Compound & Space group & System & Functional & Remark & Result & experimental value \\
\hline
LaYCuZn & No. 216 & at the lattice parameters of LaYAgZn & HSE06 & without LO-TO splitting & highest zone-center phonon frequency 123 cm⁻¹ & - \\
lead sulphide (PbS) & No. 129 & - & r2SCAN+rVV10 & - & volume 25.9 Å³ per atom & PbS (Fm-3m): volume 25.91 Å³/atom (150 K, diffraction) \\
MgAl2GeO6 & No. 146 & at the lattice parameters of MgAl2SnO6 & r²SCAN & - & mean distance to the nearest neighbour 1.919 Å; mean distance from the Ge site to its 6 nearest neighbours 1.939 Å & - \\
CrMn2Ni & No. 123 & - & r²SCAN & doubtful & net magnetic moment 1.35 μB per atom & - \\
TaAlAg4 & No. 216 & - & r²SCAN & - & lowest optical phonon at the zone centre (negative if imaginary) -69.25 cm⁻¹ & - \\
Nb3Mo & No. 71 & - & LDA & without LO-TO splitting & highest zone-center phonon frequency 250 cm⁻¹ & - \\
Ag4Au2TaNbS8 & P-4m2 & - & r²SCAN & - & hole mass (harmonic mean over directions) 0.670 m_e; highest zone-centre vibration of the computed cell 393.7 cm⁻¹; energy of mixing from Ag6TaNbS8 and Au6TaNbS8 in the P-4m2 structure -0.191 meV/atom & - \\
TlAlS2 & No. 140 & - & GGA-PBEsol & - & lowest optical phonon at the zone centre (negative if imaginary) -50.94 cm⁻¹ & - \\
SnSTe & No. 12 & (100) biaxial strain, ε = +0.8% & rev-vdW-DF2 & - & lowest optical phonon at the zone centre (negative if imaginary) 52.31 cm⁻¹ & - \\
Lu2C3N6 & No. 167 & +0.8% uniaxial deformation along [1-100] & PET-OMAD-S (machine-learned potential) & - & volume 14.9 Å³ per atom & unstrained Lu2C3N6 (R-3c): volume 15.13 Å³/atom (293 K, diffraction) \\
YSc2InN4 & No. 65 & - & sX-LDA & - & computed smallest direct gap 1.576 eV & - \\
Ni5As & No. 65 & - & GGA-PBEsol & - & volume 10.8 Å³ per atom & - \\
Zn4InGaO7 & P63/mmc & - & r²SCAN & - & lowest optical phonon at the zone centre (negative if imaginary) 24.96 cm⁻¹; mean electronic relative permittivity 4.152; long-wavelength refractive index (mean over directions) 2.038 & - \\
CaMg5P4 & P-3m1 & +2.4% biaxial strain in the (0001) plane & GGA-PBEsol & without LO-TO splitting & highest zone-center phonon frequency 340 cm⁻¹ & - \\
LiBaScP2 & No. 119 & - & GGA-PBEsol & - & mean electron effective mass 0.35 electron masses & - \\
CdBiSbF8 & No. 8 & - & r2SCAN+D3(BJ) & - & computed smallest direct gap 4.952 eV & - \\
LiAgIn2Te4 & No. 82 & - & PET-OMAD-S (machine-learned potential) & without LO-TO splitting & highest zone-center phonon frequency 331 cm⁻¹ & - \\
Ti6AgSn2 & No. 189 & - & HSE06 & - & volume 18.1 Å³ per atom & - \\
ordered BaGe1.5Sn0.5 & No. 25 & - & GGA-PBEsol & - & density 5.813 g/cm³; mean distance to the nearest neighbour 2.891 Å; lattice constant a 4.555 Å; lattice constant b 4.791 Å; lattice constant c 8.001 Å; mean distance from the Ge site to its 3 nearest neighbours 2.620 Å & - \\
Pb3ZnSeTe3 & Cm & - & GGA-PBEsol & - & shear modulus (Hill average) 13.56 GPa; Young's modulus (Hill average) 35.23 GPa; Poisson's ratio (Hill average) 0.299; longitudinal speed of sound in a polycrystal 2.490 km/s; transverse speed of sound in a polycrystal 1.334 km/s & - \\
Pt3Ag2Cu & No. 164 & - & HSE12s & - & volume 15.2 Å³ per atom & - \\
NaAlSnS4 & I-4 & - & SevenNet-l3i5 (machine-learned potential) & without LO-TO splitting & highest zone-center phonon frequency 430 cm⁻¹ & - \\
Mn6InGaC2 & Fm-3m & +2% uniaxial strain along [001] & PET-OMat-S (machine-learned potential) & - & volume 11.7 Å³ per atom & - \\
BiGaSb2S6 & No. 160 & at the lattice parameters of BiInSb2S6 & rVV10 & - & computed smallest direct gap 0.394 eV & - \\
Ga2BP3 & No. 44 & - & LDA & - & computed band gap 0.73 eV & - \\
NaZnSeH & R-3m & - & HSE06 & - & computed smallest direct gap 3.296 eV & - \\
In2Ga5Sb4As3 & No. 8 & - & GGA-PBEsol & without LO-TO splitting & highest zone-center phonon frequency 243 cm⁻¹ & - \\
MgInGa4S8 & No. 216 & - & GGA-PBEsol & - & lowest optical phonon at the zone centre (negative if imaginary) 66.10 cm⁻¹ & - \\
AgSbS & No. 12 & - & PET-OMat-S (machine-learned potential) & - & bulk modulus 22 GPa & - \\
YTiF6 & No. 225 & - & r2SCAN+rVV10 & - & net magnetic moment 0.12 μB per atom & - \\
PbCaF4 & No. 123 & - & HSE12 & - & computed smallest direct gap 6.521 eV & - \\
ZnHgTe2 & P3m1 & - & LDA & doubtful: it includes the strain energy of another functional's geometry & formation energy -0.20 eV per atom & - \\